{"compound": "rutile-type O₂Ru", "method": "B3LYP", "remark": "the highest of several in any direction", "LO phonon frequency at Γ [cm-1]": 752}
{"compound": "Heusler Pd₂SnTi", "method": "r2SCAN", "magnetization M [μ_B/atom]": 0.00}
{"compound": "gamma-N₄Sn₃", "method": "r2SCAN+D3", "formation energy per atom [eV atom⁻¹]": 0.00}
{"compound": "layered LiO₂V", "space_group": "R3̄m", "method": "revPBE+D3", "longitudinal sound speed [km/s]": 7.63, "shear-wave speed [km/s]": 4.61, "θ_Debye [K]": 747}
{"compound": "inverse spinel Fe₂MgO₄", "space_group": "Imma", "method": "PBEsol", "magnetization M [μ_B/atom]": 0.04, "lab value": "Fe2MgO4 (spinel, Fd-3m): saturation moment per atom 0.157 μB (0 K)"}
{"compound": "zircon-type HoO₄V", "method": "BEEF-vdW", "V/N [Å³ per atom]": 13.6, "lab value": "volume 12.98 Å³/atom (diffraction)"}
{"compound": "B₄Mn", "space_group": "P2₁/c", "method": "vdW-DF-cx", "bulk modulus B [GPa]": 278, "lab value": "bulk modulus 254 GPa (monoclinic, Peierls-distorted, synchrotron powder X-ray diffraction in diamond anvil cell)"}
{"compound": "BaMn2As2", "space_group": "I4/mmm", "method": "rev-vdW-DF2", "cell parameter a [Å]": 4.057, "c-axis lattice parameter [Å]": 13.199, "lab value": "a = 4.169, c = 13.473 Å (tetragonal ThCr2Si2-type, single crystal, 293 K, single-crystal x-ray diffraction)"}
{"compound": "LiN₃", "space_group": "C2/m", "method": "MS2", "V/N [Å³ per atom]": 10.7}
{"compound": "cubic SiV₃", "method": "rVV10", "cell parameter a [Å]": 4.713, "lab value": "a = 4.712 Å"}
{"compound": "β-GaLiO₂", "method": "rev-vdW-DF2", "bulk modulus B [GPa]": 90}
{"compound": "ferroelectric Bi₂Nb₂O₉Sr", "method": "r2SCAN", "atomisation energy per atom [eV atom⁻¹]": 5.67}
{"compound": "AuHf₂", "space_group": "I4/mmm", "method": "r2SCAN0", "formation energy per atom [eV atom⁻¹]": -0.48}
{"compound": "PbBrF", "space_group": "P4/nmm", "method": "revPBE", "remark": "it relaxed far from the starting structure", "V/N [Å³ per atom]": 31.9, "lab value": "volume 22.10 Å³/atom (diffraction)"}
{"compound": "As₂Mn₂Sr", "space_group": "P3̄m1", "method": "rVV10", "remark": "in its own antiferromagnetic order", "magnetization M [μ_B/atom]": 0.00}
{"compound": "m-HfO₂", "system": "geometry: r2SCAN", "method": "GLLB-SC", "calculated Eg [eV]": 6.99, "lab value": "band gap 6.0 eV (monoclinic, approximate)"}